Calculations on SrRh2 [Fd-3m] with r²SCAN yield a largest atom-resolved magnetic moment of 0.29 μ_B, a magnetization of 0.11 T, an abs((N_↑ − N_↓)/(N_↑ + N_↓)) at E_F of 35 % and an energy advantage of parallel spin alignment over the best alternative arrangement of 9 meV per magnetic atom.

Calculations on NiBeSi3 [R3m] with r²SCAN yield an average volume per atom of 15.2 A^3/atom.

Calculations on La3B2N4 [Immm] with r²SCAN yield a formation enthalpy of -1.51 eV/atom.

Calculations on Li2Mg3Hg3 [P6_3/mcm] with r2SCAN+rVV10 yield a formation enthalpy of -0.28 eV/atom.

With r2SCAN+rVV10, we obtain for ReAl6 [Cmcm] a formation enthalpy of -0.20 eV/atom.

With r²SCAN, we obtain for Li2NbSbO6 [C2] a formation enthalpy of -2.25 eV/atom.

Experiment gives ScAs (Fm-3m) a cohesive energy of 945 kJ/mol, or 4.9 eV per atom (heats of formation). With r²SCAN, we obtain for rock-salt scandium monoarsenide [Fm-3m] a density of 4.85 g/cm3, a formation energy ΔE_cp relative to the most competing phases of -408 meV/atom, a cohesive energy of the solid of 5.04 eV/atom and an electronic DOS g(E_F) of 0.11 per eV per atom.

With HSE, we obtain for NaTiO(PO4) [Cc] a theoretical band gap E_g of 4.82 eV.

With GGA-PBEsol, we obtain for LiCuI2 [I-42d] a formation enthalpy of -0.65 eV/atom.

In the lab, NbN (Fm-3m) shows a volume of 10.52 Å³/atom (diffraction). With r²SCAN, we obtain for niobium(III) nitride [I4_1md] an average volume per atom of 10.9 A^3/atom.

Calculations on α-diarsenic triselenide with r2SCAN+rVV10 yield a lowest zone-centre optical mode frequency of 20 cm-1 and a highest optical phonon frequency for q → 0 including the nonanalytic term of 282 cm-1.

With r²SCAN, we obtain for Mg2PtIn2 [P4/mmm] a net spin moment of 0.00 μ_B/atom.

Calculations on Pd2BiSb [P-6m2] with r²SCAN yield a density of 9.99 g/cm3, a cohesive energy of the solid of 3.45 eV/atom and an electronic DOS g(E_F) of 0.48 per eV per atom.

Calculations on Mn2Rh4SnGe [R-3m] with r²SCAN yield a root mean square Fermi velocity of 6.17 10⁵ m/s and a majority-minus-minority spin difference in the squared Drude plasma frequency Δ(ω_p²) of 17.2 eV².

Calculations on RaSrMg2Se4 [Cm] with r2SCAN+rVV10 yield a formation enthalpy of -1.85 eV/atom.

With r²SCAN, we obtain for KPd2Sb2 [I4/mmm] a net spin moment of 0.00 μ_B/atom.

Calculations on Au2ZnAl [Fm-3m] with r²SCAN yield a formation enthalpy of -0.26 eV/atom.

When MoO3 (Pnma) is measured, the band gap is 2.9 eV (direct). With DD-r2SCANH with spin-orbit coupling, we obtain for molybdic anhydride [R3c] a theoretical band gap E_g of 4.20 eV.

Calculations on KTlO [C2/m] with r2SCAN+rVV10 yield a net spin moment of 0.00 μ_B/atom.

With r2SCAN with the coupling to phonons, we obtain for Li2AgB [P-3m1] a linear specific heat coefficient at the r2SCAN level of 3.21 mJ/(mol K²).

Experimentally, As2S3 (amorphous) has a formation enthalpy of -66.9 kJ/mol (298.15 K). With r2SCAN+rVV10, we obtain for As2S3 [Pna21] a formation enthalpy of -0.16 eV/atom.

Calculations on LiCaP [Pnma] with r²SCAN yield a Fröhlich polaron coupling constant α_h of valence-band holes of 0.98, a large hole polaron binding energy of 40.2 meV, a high-frequency dielectric constant ε_∞ used in the polaron model of 7.29, a zero-frequency permittivity ε(0) used in polaron modelling of 16.4 and an average energy of the polar LO modes of 41 meV.

With r²SCAN, we obtain for MgCuGa2 [Cmcm] a net spin moment of 0.00 μ_B/atom.

With r²SCAN, we obtain for CaSn [Cmcm] a width of the transparency window above the lowest plasmon of 0.00 eV, a width of the photon-energy range with indefinite permittivity of 0.02 eV, a chroma √(a*² + b*²) of 1, a L* of 74, an a* value of 0.00 and a yellowness (b*) of 0.00.

With r²SCAN, we obtain for Sr2Rh2Ir3B4 [F222] a formation enthalpy of -0.64 eV/atom.

Calculations on Sc2NiZn [Fm-3m] with r²SCAN yield a density of 5.24 g/cm3, a formation energy ΔE_cp relative to the most competing phases of 28 meV/atom, a cohesive energy of the solid of 3.96 eV/atom and an electronic DOS g(E_F) of 0.59 per eV per atom.

With r2SCAN+rVV10, we obtain for ZnGaSiAs3 [Cm] a density of 4.95 g/cm3, a formation energy ΔE_cp relative to the most competing phases of 19 meV/atom and a cohesive energy of the solid of 3.43 eV/atom.

Calculations on Ruddlesden-Popper distrontium titanate with r2SCAN+rVV10 yield a splitting between the top two valence bands at the VBM of 0.22 eV, a minimum CB to CB+1 separation ΔE_min around the CBM of 0.75 eV, a smallest separation ΔE_min to the next band for near-edge hole states of 0.13 eV, an abs(E_c↑ − E_c↓) of 0.00 eV, a magnitude of the exchange splitting of the valence band edge of 0.00 eV and an averaged effective mass of the heavier carrier type (electron or hole) of 1.71 m_0.

In the lab, GaSe (P-6m2) shows a formation enthalpy of -0.824 eV/atom (298 K). With rev-vdW-DF2, we obtain for GaSe [P-6m2] a formation enthalpy of -0.56 eV/atom.

Calculations on La2H5 [P4/nmm] with r2SCAN+rVV10 yield an average volume per atom of 12.5 A^3/atom.

With linear response in PBEsol, we obtain for CaGa2Al2 [I4/mmm] a dimensionless e-ph coupling constant of 0.45.

With r²SCAN, we obtain for YbPtSn [P-62m] a net spin moment of 0.00 μ_B/atom.